Compound  Symmetry  Functional  Result  experiment
cubic Ti2C3  I-43d  PBE  formation energy from the elements -0.13 eV per atom  -
elpasolite-type (NH4)2NaCrF6  -  r²SCAN  computed smallest valence-to-conduction band separation at the same k-point 3.63 eV  -
tetragonal Tl2TeI6  P4/mnc  r²SCAN+rVV10  computed smallest valence-to-conduction band separation at the same k-point 1.90 eV  Tl2TeI6 (P21/c): optical gap = 1.47 eV (optical)
cubic Sc3Te  Pm-3m  PBE  volume per atom 22.7 Å³ per atom  -
tetragonal U4BeSi3  I4/mcm  r²SCAN  maximum atomic magnetic moment μ_max 1.76 Bohr magnetons; saturation magnetization 0.00 T; modulus of the electron spin polarization P(E_F) 0.0 %; energy of the lowest non-ferromagnetic order relative to the ferromagnetic state -27 meV per magnetic atom  -
tetragonal GdPt8Sn  P4/m  PBE  mass per unit volume 17.81 g cm⁻³; formation energy with respect to competing phases 158 meV per atom; E_coh per atom 5.52 eV per atom; electronic DOS g(E_F) 0.72 per eV per atom  -
tetragonal ZrCu2  I4/mmm  r²SCAN  total magnetic moment per atom 0.00 μ_B/atom  -
orthorhombic Cs2NiO3  Cmme  r²SCAN+rVV10  volume per atom 21.6 Å³ per atom  -
monoclinic BaReO3Cl3  Cm  a learned potential, harmonic, on a structure that the potential relaxed and DFT didn't  lowest zone-center optical phonon frequency (MLIP, imaginary shown as negative) 25 cm-1; highest Γ-point phonon frequency without LO-TO splitting (machine-learning potential) 975 cm-1; phonon ω_min over cell-doubling q (ML potential, < 0 if imaginary) 8 cm-1; wavenumber of the largest imaginary mode from a machine-learned force field (written as negative, 0 if absent) 0 cm-1; maximum phonon frequency (machine-learning potential) 989 cm-1; average phonon frequency from a machine-learning interatomic potential 274 cm-1  -
orthorhombic NaMgAs  Pnma  a fit to the RPA's screening (on r²SCAN's bands)  screening parameter μ 1.11 Å⁻¹  -
monoclinic thallium hexafluoroaluminate  C2/m  HSE06  computed smallest valence-to-conduction band separation at the same k-point 5.25 eV  -
tetragonal VMnNi2Sb2  P-4m2  r²SCAN  volume per atom 16.9 Å³ per atom  -
orthorhombic magnesium hydroxide  Fdd2  rVV10  mass per unit volume 2.55 g cm⁻³  Mg(OH)2 (brucite, P-3m1): density = 2.4 g/cm³
orthorhombic CsHfF5  Amm2  PBE0  computed smallest valence-to-conduction band separation at the same k-point 9.47 eV; mass per unit volume 3.91 g cm⁻³; formation energy with respect to competing phases 44 meV per atom  -
orthorhombic RbCuGe2S5  P2221  r²SCAN+rVV10  formation energy from the elements -0.62 eV per atom  -
Mg2SiO4  Fd-3m  r²SCAN  shear modulus G 129 GPa; E-modulus 316 GPa  shear modulus = 120 GPa (ultrasonics); Mg2SiO4 (Pnma): Young's modulus = 198 GPa (296 K, from the bulk modulus and Poisson's ratio measured by Chung)